First-principles data

hexagonal Gd₂CI (No. 194) by r2SCAN → formation energy -0.90 eV per atom
CuAu-I-type MnPt by Meep, on r2SCAN → 248 nm extinction ratio as a wire-grid polarizer 21.9 dB, wire-grid polarizer transmittance at 248 nm 48 %
Ti6CO2 (P-31m) by linear response in r2SCAN → electron-phonon coupling strength 0.96
triclinic Li₂ZnNb₄O₁₂ (No. 1) by r2SCAN → r2SCAN high-frequency relative permittivity 5.05
SrRh2B2 (I4/mmm), (001) surface by r2SCAN → workfunction 2.23 eV
orthorhombic Mg(N₃)₂ (No. 70) by HSE06 → calculated VBM–CBM gap 5.66 eV
triclinic Sc₂Ge₂O₇ (No. 2) by HSE06 → calculated VBM–CBM gap 5.31 eV
Bi2SiO5 (Cmc21) by r2SCAN → total (electronic + ionic) dielectric constant 35.8 [measured: static permittivity 30 (orthorhombic)]
ScPdZn (Cmcm), (011) surface by r2SCAN → workfunction 3.62 eV
rhombohedral Ca₂PF (No. 166) by r2SCAN → cell volume per atom 20.8 Å3/atom
monoclinic CaCu₂SiSeS₃ (No. 8) by r2SCAN → formation energy -0.95 eV per atom
CoZn4 (P213) by r2SCAN → density 8.13 g cm⁻³, energy relative to competing phases 70 meV/atom, crystal binding energy relative to isolated atoms 2.12 eV per atom, N(EF) 0.43 per eV per atom
In6MoO12 (R-3) by Boltzmann equation in r2SCAN → off-diagonal fraction κOD/κL at 300 K (BTE, r2SCAN) 34.13 %, r2SCAN anisotropy ratio (max/min) of the lattice thermal conductivity κL at 300 K 1.2, smallest principal value of the lattice thermal conductivity tensor at 300 K calculated with the r²SCAN functional 2.07 W/(m·K), mean phonon Γ/ω (r2SCAN, 300 K) 5.9 %, BTE-calculated mean phonon thermal conductivity κph at 300 K using the r²SCAN functional 2.21 W/(m·K)
CaCrF5 (C2/c), temperature: 300 by Boltzmann equation in r2SCAN+U → r2SCAN+U BTE mode-averaged phonon linewidth normalized by frequency at 300 K 5.05 %, κC/(κP + κC) at T = 300 K (r2SCAN+U phonon BTE) 19.70 %
LuRhO3 (Pnma) by HSE06 → calculated VBM–CBM gap 2.76 eV [measured: band gap 2.2 eV (perovskite, approximate)]
SrPtCd (Pnma), (101) surface by r2SCAN → specific surface energy 0.77 J/m²
TiSnO4 (Cmmm), gap: HSE06, wavelength: 589, thickness: 500 by r2SCAN with independent particles and HSE06's gap, at 589 nm → refractive index at 589 nm (for photon energies below the direct gap) 2.222, birefringence Δn at 589 nm for a photon energy below the direct gap 0.209
Hf2CuGa3 (Cm), (111) surface by r2SCAN+rVV10 → specific surface energy 1.83 J/m²
tetragonal Ag₂GaBS₄ (No. 82) by AMSET without the carriers' screening of phonons (r2SCAN's bands fitted to HSE06's, with spin-orbit coupling) → POP share of the total hole scattering rate at 600 K (pure crystal) 80 %, best-to-worst-axis S²σ ratio at 600 K from AMSET, at the hole concentration that maximises the best-axis S²σ 3.8, peak thermoelectric power factor (PF) for holes along the most favorable axis calculated with AMSET at 600 K 17.5 μW/(cm K²), p-type conductivity at p = 10¹⁹ cm⁻³ and 600 K (AMSET) 8 S/cm, AMSET carrier mobility at a p-type doping level of 10¹⁹ cm⁻³ and T = 600 K 5 cm²/Vs
BeO (P42/mnm) by r2SCAN → calculated smallest direct band-gap energy Eg,dir 8.12 eV [measured: BeO (wurtzite, P63mc): band gap 10.6 eV]
tetragonal ZrHg (No. 123) by rev-vdW-DF2 → magnetic moment 0.00 Bohr magnetons per atom
CuBe2GaTe4 (I-4) by r2SCANh → cell volume per atom 24.8 Å3/atom
monoclinic TiMoAs₂ (No. 11) by r2SCAN → cell volume per atom 16.8 Å3/atom
CdInSbTe (Pmn21), wavelength: 470, thickness: 500, diameter: 20, bias: 1.2, gap: HSE06, bands: semilocal by a photodiode's simulation (drift-diffusion, with HSE06's gap and AMSET on r2SCAN's bands) → PD bandwidth 38.65 GHz, quantum efficiency at a wavelength of 470 nm 100 %, bandwidth-efficiency product (BEP) 38.65 GHz, saturation photocurrent density 7043.3 A/cm²
LiBa2OsO6 (Fm-3m) by r2SCAN, Reuss's bound at 300 K → bulk modulus in the Reuss approximation at T = 300 K from the r2SCAN meta-GGA 85.5 GPa
monoclinic Ag₂ZnGeTeS₃ (No. 8), temperature: 300, mass of: Ag, mass: 63.5 by Boltzmann equation in r2SCAN, with Ag's mass set to 63.5 → average lattice thermal conductivity at 300 K (BTE, r2SCAN) with the atomic mass of one element changed 1.18 W/(m·K), largest principal value of the r2SCAN BTE lattice thermal conductivity tensor at 300 K with the mass of one element artificially altered 1.41 W/(m·K), minimum over directions of the lattice thermal conductivity κl at 300 K from r2SCAN Boltzmann transport with mass substitution on one element 0.90 W/(m·K), lattice thermal conductivity anisotropy κ_max/κ_min at 300 K with one element's mass changed (BTE, r2SCAN) 1.56, orientationally averaged lattice thermal conductivity κl at 300 K with monoisotopic elements and mass substitution on one species (Peierls–Boltzmann equation, r2SCAN) 1.18 W/(m·K), mean fractional linewidth ⟨Γ/ω⟩ at T = 300 K from the phonon BTE (r2SCAN, one element assigned a different mass) 5.32 %
SrTl2 (P63/mmc) by optB86b-vdW → formation energy -0.38 eV per atom
BaLaSn (I4/mmm) by Eliashberg theory (on r2SCAN's linear response, with PBEsol's spin-orbit correction) → γ (r2SCAN, with SOC correction if any) 5.34 mJ/(mol K²), anisotropic Eliashberg Tc (r2SCAN, with any spin-orbit correction) 1.7 K, electron-phonon coupling strength 0.65, superconducting critical temperature Tc from the isotropic Eliashberg equations 1.3 K, relative spread of the superconducting gap over the Fermi surface (r2SCAN, with any SOC correction) 102 %, clean-limit λL (r2SCAN, SOC-corrected where applicable) 135 nm
rhombohedral Sc₈TiN₆ (No. 148) by r2SCAN → cell volume per atom 13.8 Å3/atom
MoAlB MAB phase by r2SCAN with spin-orbit coupling → signed inversion gap at the r2SCAN level (positive if normal, negative if inverted) -0.32 eV
TiVO4 (C2221) by Meep, on r2SCAN+U with the gap of HSE06 → 365 nm extinction ratio as a wire-grid polarizer 3.6 dB, wire-grid polarizer transmittance at 365 nm 89 %
orthorhombic Li₂Tl₂GeTe₄ (No. 42), (010) surface, alternative slab cut by r2SCAN+rVV10 (remark: may be polar) → specific surface energy 0.51 J/m²